First-principles data

Compound; Space group; System; observed; Functional; Remark; Result
wurtzite AlAs; P63mc; (10-10) surface, 6.9 Å film; AlAs (F-43m): electron affinity 3.5 eV (300 K); HSE03; -; E_vac − E_CBM 3.67 eV
Si3CGe2; Cm; neutral C-on-Ge antisite, 30-atom cell; -; GGA-PBE; -; electronic density of states near the Fermi level (within about 0.4 eV) 0.079 states/eV per atom
Hf3Si3N8; R3; neutral N vacancy (next to 2 Si), 28-atom cell, from the pure elements; -; r²SCAN; doubtful: it includes the strain energy of another functional's geometry; formation energy 4.09 eV
LiAgF4; P21/c; (001) surface, 8.1 Å film; -; r²SCAN; -; surface energy 0.25 J/m^2
Pb2SeSO6; -; sheet; -; GGA-PBEsol; doubtful; average electron effective mass 0.85 m_e
Cs2LiLaCl6; I4/mmm, #139; -; Cs2LiLaCl6 (elpasolite, Fm-3m): density 3.3 g/cm³ (single crystal, Ce-doped); GGA-PBE; -; "a-axis length 7.667 Å; unit-cell parameter c 10.84 Å; mass density 3.255 g/cc; average nearest-neighbor distance ⟨d_NN⟩ 2.893 Å; average distance d_avg from Cs to the 12 nearest atoms 3.833 Å"
In6SbAs2P3; P31m, #157; -; -; SevenNet-0 (machine-learned potential); -; V/N 28.9 Å³ per atom
In6C3TeS2; Cm, #8; -; -; revPBE+D3(BJ); -; V/N 22.0 Å³ per atom
P-Cu2WS4; -; ultrathin sheet, 4 layers; bulk Cu2WS4 (I-42m): band gap 2.1 eV (powder, diffuse reflectance); HSE; -; calculated band gap 2.23 eV
Bi2Sb2SeTe5; C2/m; sheet, 1 layer; -; r²SCAN+D3(BJ); -; E_vac − E_VBM 5.33 eV
Ca2CuO3; -; (001) film, about 12 Å thick, with Sr for the outermost Ca; -; GGA-PBE; -; work function Φ 1.98 eV
ordered Mg0.25Zn0.75O; Pm, #6; neutral O self-interstitial (O_{i}), 32-atom cell; Mg0.25Zn0.75O (alloy, P63mc): band gap 3.83 eV (film, optical absorption); GGA-PBEsol; -; "calculated largest energy gap near the Fermi level 1.433 eV; calculated highest occupied to lowest unoccupied eigenvalue gap 1.433 eV"
rock-salt HfN; Fm-3m; neutral N interstitial, 32-atom cell, N-rich; -; PET-MAD-S 1.6 (machine-learned potential); -; formation energy 3.10 eV
BAs; P3m1, #156; ultrathin sheet, 2 layers; bulk BAs (zincblende, F-43m): band gap 1.83 eV (single crystal, UV-Vis transmission); HSE06@PBE; -; calculated band gap 1.10 eV
ordered Ge0.75Si0.25; P6_3mc, #186; Ga on the Ge site (Ga_{Ge}) (next to 4 Ge), 1 in 24; -; PET-OMat-S (machine-learned potential); -; substitutional energy 0.20 eV
HgBa2CuO4; P4/mmm, #123; Ag on the Hg site (Ag_{Hg}), 1 in 4; -; DFT-LDA; -; electronic density of states near the Fermi level (within about 0.4 eV) 0.171 states/eV per atom
LiGaO2; P4/mmm, #123; -; LiGaO2 (Pna21): band gap 5.2 eV; HSE06@PBE; -; calculated band gap 2.75 eV
ZrTe2; P-3m1, #164; -; -; DFT-LDA; -; electronic density of states near the Fermi level (within about 0.4 eV) 0.351 states/eV per atom
Mn2CoPd (110); P4/mmm, #123; 6.2 Å film; -; GGA-PBEsol; -; "electronic density of states near the Fermi level (within about 0.2 eV) 0.965 states/eV per atom; spin polarization near the Fermi level 20.15 %; maximum spin magnetic moment on a single atom 3.686 μ_B"
ordered Zr0.5Ti0.5O2 (010); Pc, #7; 14.9 Å film; -; PET-OMat-S (machine-learned potential); -; surface energy 0.89 J/m^2
FePt; -; thin (110)-oriented layer, about 8 Å thick, with Mn for the outermost Fe; -; GGA-PBEsol; -; "electronic density of states near the Fermi level (within about 0.2 eV) 0.864 states/eV per atom; spin polarization near the Fermi level -28.31 %; maximum spin magnetic moment on a single atom 3.898 μ_B"
ordered SnS1.75Se0.25; Pm, #6; Bi on the Sn site (Bi_{Sn}) (site 4 of 4), 1 in 8; -; revPBE+D3(BJ); doubtful: the moment doesn't fit the electron count, so bands are partly filled on this k-mesh; "net magnetic moment of the simulation cell (spin only) 0.541 μ_B; maximum spin magnetic moment on a single atom 0.088 μ_B"
ZrSnGeSiO8; Pm; N substituting for O (next to 2 Ge and 1 Sn), 12.5% N; -; r²SCAN; doubtful; maximum spin magnetic moment on a single atom 0.627 μ_B
SrAg4As2; R-3m; (10-11) surface, 11.8 Å film; -; GGA-PBE; doubtful; work function Φ 3.94 eV